crystal, space group, system, method, remark, result, experiment
HfZr3Se8, P-3m1, "sheet, 1 layer", PBE+D3(BJ), -, cleavage energy 0.5 J/m², -
sodium plumbite, No. 19, "(010) slab, t_film = 10.1 Å", PBEsol, -, ionization potential 4.0 eV, -
cotunnite-type strontium hydride, No. 62, -, SevenNet-l3i5 (machine-learned potential), -, volume 15 Å³ per atom, "volume = 14.93 Å³/atom (293 K, diffraction)"
indium gallium nitride (InGaN2), No. 160, "(11-20) slab, t_film = 5.1 Å", PBE, -, surface energy 1.3 J/m², -
molybdenum aluminum carbide (Mo3Al2C), No. 213, "Si atom occupying a C lattice site (SiC), substituted fraction x = 1/4", PBEsol, -, lattice constant a 6.932 Å; mean distance from the doped site to its 6 nearest neighbours 2.396 Å; change in volume per atom 4.765 %, -
rhombohedral bismuth selenide, -, "two-dimensional (2D) nanosheet, 1 ML", HSE06, -, ionization potential 6.4 eV, -
Sn3SiGeC3, No. 160, "(11-20) slab, t_film = 3.6 Å", PET-OMat-S (machine-learned potential), -, surface energy 0.5 J/m², -
LT-PtTiGe, -, "Ni atom occupying a Pt lattice site (NiPt), substituted fraction x = 1/8", PBEsol, doubtful: it includes the strain energy of another functional's geometry, substitution energy 0.7 eV, -